{"formula": "Fe₃Al₄(100) slab", "sg": "No. 139", "case": "5.9 Å slab", "xc": "r2SCAN", "density of electronic states g(E) within roughly 0.2 eV on either side of the Fermi level [states/eV per atom]": 0.597, "spin polarization near the Fermi level [%]": -25.98, "maximum site-projected spin moment [μB]": 2.814}
{"formula": "CuAl2-type AgIn₂", "experimental value": "volume 22.17 Å³/atom (diffraction)", "xc": "HSE03", "atomic volume [Å³ per atom]": 23}
{"formula": "LaPd₂O₄", "sg": "No. 88", "case": "neutral native oxygen interstitial, pure-element reservoirs, 28-atom supercell", "xc": "PBEsol", "formation energy [eV]": 1.5}
{"formula": "Li₂MoOF₅", "sg": "No. 8", "case": "neutral native fluorine interstitial, 27 atoms/cell", "xc": "r2SCAN+D3(BJ)-ATM", "net spin magnetic moment per cell [μB]": 2, "maximum site-projected spin moment [μB]": 0.532}
{"formula": "Pd₂Cu₁₃", "sg": "No. 2", "case": "neutral copper monovacancy (site 2 of 7), 30-atom cell, Cu-rich growth conditions", "xc": "PET-OMAD-S (machine-learned potential)", "formation energy [eV]": 1.2}
{"formula": "AgLiCdSiSe₃S", "sg": "No. 1", "xc": "GW (G0W0 from r2SCAN)", "median energy of optical excitations [eV]": 6.750}
{"formula": "MgHfNiZn", "sg": "F-43m", "xc": "PET-OMat-S (machine-learned potential)", "remark": "without LO-TO splitting", "highest optical phonon frequency at Γ [cm-1]": 272}
{"formula": "Hf₄Zr₈AgAu₃", "sg": "No. 139", "xc": "SevenNet-l3i5 (machine-learned potential)", "atomic volume [Å³ per atom]": 22}
{"formula": "TiPd₂", "sg": "No. 139", "xc": "MS2", "density of electronic states g(E) within roughly 0.4 eV on either side of the Fermi level [states/eV per atom]": 0.622}
{"formula": "La₂BiTe", "sg": "No. 166", "xc": "MS-PBEl", "density of electronic states g(E) within roughly 0.4 eV on either side of the Fermi level [states/eV per atom]": 0.467}
{"formula": "YbHBr", "sg": "No. 129", "xc": "PBEsol", "polycrystalline shear modulus in the Voigt-Reuss-Hill approximation [GPa]": 17.74, "VRH-averaged elastic modulus E [GPa]": 42.16, "C11 [GPa]": 91.45, "C12 [GPa]": 15.78, "C13 [GPa]": 15.03, "C33 [GPa]": 13.20}
{"formula": "Sc₂InSe(112̄0) slab", "sg": "No. 194", "case": "3.6 Å slab", "xc": "BEEF-vdW", "E_vac − E_F [eV]": 3.9}
{"formula": "Zn₇S₆Te", "sg": "No. 1", "case": "substitutional phosphorus impurity at the sulfur site (site 5 of 6), 1 out of 12", "xc": "r2SCAN", "remark": "doubtful", "substitution energy [eV]": 2.2}
{"formula": "SrRh₂Zn", "case": "(112̄0)-cut slab, film thickness ~11 Å, plane indexed on the ordered lattice", "xc": "r2SCAN", "density of electronic states g(E) within roughly 0.2 eV on either side of the Fermi level [states/eV per atom]": 0.816}
{"formula": "FeCoPt₄Ni₂", "sg": "No. 139", "xc": "MACE-MPA-0 (machine-learned potential)", "lowest ω_opt(Γ) (< 0 if imaginary) [cm-1]": 77.61}
{"formula": "pyroxene SrCoGe₂O₆(001) slab", "case": "5.3 Å slab", "xc": "HSE06", "electron affinity [eV]": 2.9}